Calculated properties

Ge4N4SO (space group Cm) by DFT-PBEsol -> cell volume per atom 14.6 Å3/atom
tetragonal SnIr₂U₂ (space group P4/mbm, No. 127), indium-for-tin substitution, In doping level: 25% by hybrid DFT (HSE06) (remark: doubtful) -> net μ_spin per cell 16.97 μB
MnPtCuAl (space group F-43m), (110) surface, 4.2 Å film by DFT-PBEsol -> total magnetic moment per atom 1.08 Bohr magnetons per atom
monoclinic Ag₂B₂SSe₃ (space group C2, No. 5), (100) face, slab thickness = 9.0 Å by DFT (r2SCAN) -> valence band maximum below the vacuum level 5.89 eV
Ni8Sb (space group I4/mmm), (101) surface, 12.9 Å film by vdW-DF-C09 (remark: doubtful: it includes the strain energy of another functional's geometry) -> γ_surf 2.64 J m⁻²
tetragonal ZnY₅ (space group P4/mmm, No. 123) by vdW-DF3-opt1 -> DOS near EF (about ±0.2 eV) 1.298 states/eV per atom
orthorhombic Ga₃AgAu₄La₂ (space group C222, No. 21), tin-for-gallium substitution (4-fold site), 1-in-9 replacement by DFT (r2SCAN) -> DOS near EF (about ±0.4 eV) 0.528 states/eV per atom
MgSiO₃ ilmenite, yttrium-for-magnesium substitution, 1-in-8 replacement by PET-OMat-S (machine-learned potential) -> substitution energy 1.16 eV
trigonal ZrPt₃TeSe₇ (space group P3m1, No. 156), sulfur-for-selenium substitution (site 7 of 7), 1-in-21 replacement by r2SCAN+D3(BJ)+SOC (remark: doubtful: it includes the strain energy of another functional's geometry) -> substitution energy -0.06 eV
hexagonal Al₃FeTi₃Si₂ (space group P6̄2m, No. 189) by DFT (r2SCAN) -> E_f -0.49 eV atom⁻¹
orthorhombic Au₂CsAs (space group Cmcm, No. 63) by N12 -> E_f -0.28 eV atom⁻¹
Ti2WNi (space group P4/mmm), (110) surface, 6.6 Å film by DFT (r2SCAN) -> DOS near EF (about ±0.2 eV) 1.333 states/eV per atom
monoclinic Al₂Ga₂InSb₅ (space group Cm, No. 8) by DFT-PBEsol -> longitudinal wave speed cL in a polycrystal 4.152 km/s, transverse sound velocity vt of the polycrystalline aggregate 2.343 km/s, elastic Debye temperature θD 250.0 K
tetragonal AlNi₂Nb (space group P4/mmm, No. 123), (110) face, slab thickness = 17.6 Å by HISS -> calculated energy gap 0.00 eV [experimental value: bulk AlNi2Nb (Fm-3m): band gap 0 eV (a metal, no gap)]
Au5Ag (space group P4/mmm), neutral C interstitial, 24-atom cell by DFT (r2SCAN) -> greatest distance moved by any host atom 0.148 Å
Sc3Pd12Sb (space group P4/mmm), neutral Sc vacancy (site 1 of 2), 32-atom cell by GAM -> DOS near EF (about ±0.4 eV) 0.618 states/eV per atom
WV2IrO8 (space group Imm2), (010) surface, 9.9 Å film by vdW-DF-C09 -> DOS near EF (about ±0.2 eV) 0.366 states/eV per atom, spin polarization around the Fermi energy 94.14 %, largest atomic spin magnetic moment 1.170 μB
CdZn2STe2 (space group Imm2) by HISS+SOC -> calculated energy gap 1.73 eV
monoclinic TiScLa₂O₆ (space group P2₁/c, No. 14), (010) face, slab thickness = 5.7 Å by HSEsol (remark: doubtful: the result may have an error that comes from the set-up or the analysis) -> largest atomic spin magnetic moment 0.588 μB
tetragonal InCu₂Pd (space group P4/mmm, No. 123), neutral vacancy on the indium sublattice, supercell size: 32 atoms by DFT-PBEsol -> DOS near EF (about ±0.4 eV) 0.331 states/eV per atom
Sr2PdCu4Sb3 (space group C222), Bi substituting for Sb (4-fold site), 1 in 9 by hybrid DFT (HSE06) -> DOS near EF (about ±0.4 eV) 0.225 states/eV per atom
tetragonal Zr₈C₄O (space group P4̄m2, No. 115), neutral vacancy on the carbon sublattice (site 3 of 3), supercell size: 26 atoms by DFT (r2SCAN) -> average displacement of first-nearest-neighbor atoms away from the defect site 0.058 Å, greatest distance moved by any host atom 0.125 Å
monoclinic GaIn₆NAs₆ (space group Cm, No. 8), neutral vacancy on the arsenic sublattice (site 3 of 6), supercell size: 42 atoms by hybrid DFT (HSE06) -> calculated energy of the lowest unoccupied state relative to the highest occupied state 0.000 eV
W2V2S2Te5Se (space group Cm) by SG4 (remark: doubtful: it includes the strain energy of another functional's geometry) -> E_f -0.41 eV atom⁻¹
cubic Ga₂IrCr (space group Fm3̄m, No. 225), germanium-for-gallium substitution, 1-in-16 replacement by DFT-PBEsol -> substitution energy 0.66 eV
chalcopyrite SnCdAs₂ (space group I4̄2d, No. 122), cobalt-for-tin substitution, 1-in-8 replacement by DFT-PBEsol -> net μ_spin per cell 0.979 μB, largest atomic spin magnetic moment 0.616 μB
cubic Al₆Ca₄O₁₃ (space group I4̄3m, No. 217), carbon-for-aluminum substitution, 1-in-12 replacement by DFT (r2SCAN) -> unit-cell parameter a 8.682 Å, avg. dopant–NN distance (4 neighbors) 1.391 Å, ΔV_atom/V_atom -3.790 %
B2 PdAl (space group Pm-3m), Hf substituting for Pd, 3.7% Hf by DFT (r2SCAN) -> DOS near EF (about ±0.4 eV) 0.327 states/eV per atom
tetragonal GaAgAu₂Ba (space group I4̄m2, No. 119) by hybrid DFT (HSE06) -> DOS near EF (about ±0.4 eV) 0.361 states/eV per atom
hexagonal SnGa₂Au₂ (space group P6₃/mmc, No. 194), silicon-for-gallium substitution, 1-in-12 replacement by DFT (r2SCAN) -> DOS near EF (about ±0.4 eV) 0.302 states/eV per atom
CoCu6 (space group R-3) by DFT-PBEsol -> DOS near EF (about ±0.4 eV) 0.648 states/eV per atom, spin polarization around the Fermi energy -48.51 %, largest atomic spin magnetic moment 1.321 μB
anti-rutile Ti₂N, cerium-for-titanium substitution, Ce doping level: 25% by DFT-PBEsol -> DOS near EF (about ±0.4 eV) 1.185 states/eV per atom